When Li3CuF7 (space group Cm) is calculated with r²SCAN, the atomic volume is 10.9 Å^3/atom. We ran r²SCAN on tetragonal Mn3Si (space group I4/mmm, #139) and found that its atomic volume is 12.0 Å^3/atom. In experiments on Mn3Si (Fm-3m), the volume is 11.71 Å³/atom (diffraction).